Simulation summary

Experimentally, unstrained PtV3 (Pm-3n) has a band gap of 0 eV (a metal, no gap). At the DFT-PBEsol level, Cr3Si-type PtV3 (+1.5% strain applied along the [110] axis) shows a calculated Eg of 0.0 eV.
According to RS-DDH, cubic H6KRhSr (space group F-43m, cubic) (under biaxial strain of +3% in the (110) plane, other dimensions fixed) has a calculated Eg of 5.4 eV.
According to DFT (LDA), hexagonal Cu3W4 (space group P6/mmm, hexagonal) has a calculated Eg of 0.0 eV.
Experiment gives unstrained CdSnAs2 (I-42d) a band gap of 0.26 eV. According to hybrid DFT (HSE06), chalcopyrite cadmium tin arsenide (+1% strain applied along the [110] axis) has a calculated Eg of 0.2 eV.
At the hybrid DFT (HSE06) level, cubic Cu4NbRh (space group F-43m, cubic) shows a calculated Eg of 0.0 eV.
According to DFT (LDA), orthorhombic CdMnSe2 (space group Pmm2, orthorhombic) (remark: not the ground state) has a calculated Eg of 0.2 eV.
At the DFT (LDA) level, cubic O4PbZn2 (space group Fd-3m, cubic) shows a calculated Eg of 0.0 eV.
According to N12-SX, orthorhombic F2HNa3 (space group Immm, orthorhombic) has a calculated Eg of 6.0 eV.
According to hybrid DFT (HSE06), orthorhombic Mo4TaW (space group Cmmm, orthorhombic) (under biaxial strain of -3% in the (010) plane, other dimensions fixed) has a calculated Eg of 0.0 eV.
According to SOGGA, hexagonal ordered RhZn2Ge0.5Si0.5 (space group P-6m2, hexagonal) has a calculated Eg of 0.0 eV.
At the HSEsol level, orthorhombic ordered Ge0.5Si0.5O2 (space group Cmmm, orthorhombic) (under 16 GPa pressure) shows a calculated Eg of 6.0 eV.
According to ωB97X, InAl2N3 (space group I-4m2) has a calculated Eg of 8.1 eV.
According to hybrid DFT (HSE06), hexagonal AgH3Pd (space group P6_3/mmc, hexagonal) (in the KPdH3 lattice) has a calculated Eg of 0.0 eV.
When unstrained ZrS3 (P21/m) is measured, the band gap is 2.0 eV (roughly, at an unstated temperature). At the HSE06+D3(BJ) level, ZrS3 (space group P21/m) (+3% uniaxial strain along [010], other dimensions held) shows a calculated Eg of 2.1 eV.
In experiments on unstrained TaAl3 (I4/mmm), the band gap is 0 eV (metallic, no gap). According to DFT-PBEsol, D022 TaAl3 (space group I4/mmm) (-0.5% biaxial strain in the (100) plane) has a calculated Eg of 0.0 eV.
Experiment gives Ba2In2O5 (Ima2) an optical gap of 2.94 eV (at an unstated temperature, by diffuse reflectance spectroscopy, on a polycrystal). According to hybrid DFT (HSE06), orthorhombic barium indate (space group Ima2, orthorhombic) (-1.2% strain applied along the [100] axis) has a calculated Eg of 2.2 eV.
At the hybrid DFT (HSE06) level, hexagonal SeSnTe (space group P6_3mc, hexagonal) shows a calculated Eg of 0.0 eV.
At the hybrid DFT (HSE06) level, orthorhombic ordered Zn0.25Cd0.75Se (space group Amm2, orthorhombic) shows a calculated Eg of 1.7 eV.
At the optB88-vdW level, 4Hb-tantalum disulfide shows a calculated Eg of 0.0 eV.
At the r²SCAN+D3(BJ) level, CaAgSeCl (space group R-3m) (+3% biaxial strain in the (0001) plane) shows a calculated Eg of 2.1 eV.
At the DFT (r2SCAN) level, FrNbN2 (space group Fd-3m) shows a calculated Eg of 2.0 eV.
At the HISS level, cubic Al2PtTi (space group Fm-3m, cubic) shows a calculated Eg of 0.0 eV.
At the B3PW91 level, trigonal Cd5MgSe4Te2 (space group P31m, trigonal) (in the MgZn5Se4Te2 lattice) shows a calculated Eg of 2.3 eV.
At the TM level, CO2 (space group Cc) shows a calculated Eg of 7.3 eV.
At the TM level, vacancy-ordered double perovskite Cl6Rb2W (space group Fm-3m, cubic) shows a calculated Eg of 0.0 eV.
According to hybrid DFT (HSE06), rhombohedral ordered In0.4Ga0.2Al0.4P (space group R3m, rhombohedral) has a calculated Eg of 2.0 eV.
At the hybrid DFT (HSE06) level, hexagonal C2N3Zr5 (space group P-6m2, hexagonal) shows a calculated Eg of 0.0 eV.
According to HSE12s, hexagonal NScTi (space group P-6m2, hexagonal) has a calculated Eg of 0.0 eV.
According to WC, trigonal ordered AlP0.5Sb0.5 (space group P3m1, trigonal) (under 4 GPa pressure) has a calculated Eg of 0.4 eV.
At the TPSS level, hexagonal AlCNbZr (space group P-6m2, hexagonal) shows a calculated Eg of 0.0 eV.
At the hybrid DFT (HSE06) level, tetragonal AlP2Tl (space group I-42d, tetragonal) shows a calculated Eg of 1.7 eV.
According to hybrid DFT (HSE06), orthorhombic AlF5Mn (space group Immm, orthorhombic) (under biaxial strain of +2.4% in the (100) plane, other dimensions fixed) has a calculated Eg of 5.9 eV.